{"compound": "AlIn3N6Sc2", "space_group": "P1", "system": "at 2.5 GPa", "method": "GGA-PBEsol", "volume [Å³ per atom]": 14.0}
{"compound": "WSiC2", "space_group": "P3m1", "method": "GGA-PBE", "volume [Å³ per atom]": 11.7}
{"compound": "MoS8TaV2", "space_group": "P-6m2", "system": "+2.25% biaxial strain in the (0001) plane, other dimensions held", "method": "PBE+D3(BJ)", "density of states within about 0.4 eV of the Fermi level [states/eV per atom]": 0.404, "spin polarisation near the Fermi level [%]": -21.84, "largest spin moment on one atom [μB]": 0.821, "energy relative to the unstrained cell [meV/atom]": 12.75, "mean in-plane stress, positive in tension [GPa]": 5.221}
{"compound": "B2C2MnRu3", "space_group": "P-6m2", "method": "SevenNet-l3i5 (machine-learned potential)", "energy of formation [eV per atom]": 0.11}
{"compound": "orthorhombic germanium(II) sulfide", "space_group": "Pnma", "method": "r2SCAN+rVV10", "volume [Å³ per atom]": 21.0, "expt.": "volume = 20.48 Å³/atom (diffraction)"}
{"compound": "orthorhombic SnTi3", "system": "+1% uniaxial strain along [010]", "method": "LAK", "density of states within about 0.2 eV of the Fermi level [states/eV per atom]": 0.808}
{"compound": "CsCl-type silver monobromide", "space_group": "Pm-3m", "method": "SCAN", "volume [Å³ per atom]": 22.4, "expt.": "AgBr (Fm-3m): volume = 24.07 Å³/atom (diffraction)"}
{"compound": "GaInO6Sc2", "space_group": "R3", "system": "+1% biaxial strain in the (0001) plane", "method": "GGA-PBE", "energy relative to the unstrained cell [meV/atom]": 2.328, "mean in-plane stress, positive in tension [GPa]": 3.307}
{"compound": "CdFe2Hg", "space_group": "Fm-3m", "method": "revTPSS", "remark": "not the ground state", "theoretical band gap [eV]": 0.00}
{"compound": "O4TiW", "space_group": "Cmmm", "system": "-2% biaxial strain in the (010) plane", "method": "PET-OMat-S (machine-learned potential)", "remark": "doubtful: it relaxed to a cell whose proportions differ from the given one's by over 8%", "energy relative to the unstrained cell [meV/atom]": 14.13, "mean in-plane stress, positive in tension [GPa]": -10.48}
{"compound": "MgO2Sn", "space_group": "P4mm", "system": "at 8 GPa", "method": "PBE+D3(BJ)", "theoretical smallest direct gap [eV]": 1.416}
{"compound": "AlCo2Ni", "space_group": "P-6m2", "method": "GGA-PBE", "volume [Å³ per atom]": 11.7}
{"compound": "CdO2Zn", "space_group": "R3m", "system": "at 4 GPa", "method": "PET-OMat-S (machine-learned potential)", "volume [Å³ per atom]": 14.1}
{"compound": "CoPtSi2", "space_group": "Pmc21", "system": "-2.4% uniaxial strain along [100]", "method": "r²SCAN", "density of states within about 0.2 eV of the Fermi level [states/eV per atom]": 0.247}
{"compound": "AuITe2", "space_group": "Pmma", "system": "-0.8% uniaxial strain along [010]", "method": "r²SCAN", "volume [Å³ per atom]": 31.8, "expt.": "unstrained AuITe2 (Pmma): volume = 30.24 Å³/atom (diffraction)"}
{"compound": "S3SeTi2", "space_group": "P3m1", "system": "-1.6% biaxial strain in the (0001) plane", "method": "PBE+D3(BJ)", "strain normal to the (0001) plane [%]": 0.769}
{"compound": "NiAs-type titanium monoarsenide", "system": "-0.8% biaxial strain in the (0001) plane", "method": "GGA-PBE", "lowest optical phonon at the zone centre (negative if imaginary) [cm⁻¹]": 183.7}
{"compound": "MoS4W", "space_group": "P-6m2", "system": "on the lattice of WMoSe4", "method": "rVV10", "remark": "without LO-TO splitting", "top optical phonon [cm⁻¹]": 417}
{"compound": "HfTaTi2Si4", "space_group": "Pmmm", "method": "PET-OMAD-S (machine-learned potential)", "bulk modulus [GPa]": 142}
{"compound": "Cd", "space_group": "Fm-3m", "method": "PET-OMat-S (machine-learned potential)", "volume [Å³ per atom]": 22.7, "expt.": "Cd (P63/mmc): volume = 21.59 Å³/atom (diffraction)"}
{"compound": "Ca2SeTe", "space_group": "R3m", "method": "AM05", "energy of formation [eV per atom]": -1.52}
{"compound": "platinum disulphide", "system": "ultrathin sheet", "method": "GGA-PBEsol", "mean electron mass [electron masses]": 0.38}
{"compound": "ZrHf3Si4", "space_group": "Pmm2", "system": "at 12 GPa", "method": "GGA-PBE", "density of states within about 0.2 eV of the Fermi level [states/eV per atom]": 0.398}
{"compound": "AlB2-type CrB2", "space_group": "P6/mmm", "method": "SCAN", "density of states within about 0.2 eV of the Fermi level [states/eV per atom]": 0.418, "mean Fermi velocity [10⁵ m/s]": 3.749, "spin polarisation near the Fermi level [%]": 57.69, "largest spin moment on one atom [μB]": 1.906, "expt.": "ordered moment = 0.5 μB (for Cr, in a cycloidal order, by neutron scattering, on a very thin sample)"}
{"compound": "BFeNi", "space_group": "Ima2", "method": "PET-OMat-S (machine-learned potential)", "volume [Å³ per atom]": 8.9}
{"compound": "GeS4Sb2", "space_group": "I-4m2", "method": "PET-OMat-S (machine-learned potential)", "remark": "doubtful: it includes the strain energy of another functional's geometry", "energy of formation [eV per atom]": -0.14}
{"compound": "C6Hf3Nb2Ta", "space_group": "P-3m1", "method": "PET-MAD-S 1.6 (machine-learned potential)", "volume [Å³ per atom]": 11.7}
{"compound": "HfO8TiZr2", "space_group": "Cm", "system": "+2.25% uniaxial strain along [100], other dimensions held", "method": "GGA-PBE", "mean distance to the nearest neighbour [Å]": 2.029, "shortest distance from O to its first shell of neighbours [Å]": 1.928, "longest distance from O to its first shell of neighbours [Å]": 2.281}
{"compound": "titanium(IV) oxide", "space_group": "Pca21", "system": "at 7.5 GPa", "method": "CHGNet 0.3.0 (machine-learned potential)", "remark": "doubtful: this method may have relaxed the cell to another structure than the given one", "enthalpy relative to the P21/c structure [meV/atom]": -23.15}
{"compound": "K2O7Zn6", "space_group": "P42/mnm", "system": "+0.75% biaxial strain in the (100) plane", "method": "GGA-PBEsol", "mean electron mass [electron masses]": 0.22}
{"compound": "lanthanum lutetium oxide", "space_group": "P3m1", "system": "-1.2% biaxial strain in the (0001) plane", "method": "GGA-PBE", "lowest optical phonon at the zone centre (negative if imaginary) [cm⁻¹]": 94.15}
{"compound": "O8Si3Sn", "space_group": "P3", "system": "-3% biaxial strain in the (0001) plane", "method": "GGA-PBEsol", "hole mass (harmonic mean over directions) [m_e]": 2.232, "energy relative to the unstrained cell [meV/atom]": 6.557, "mean in-plane stress, positive in tension [GPa]": -1.817}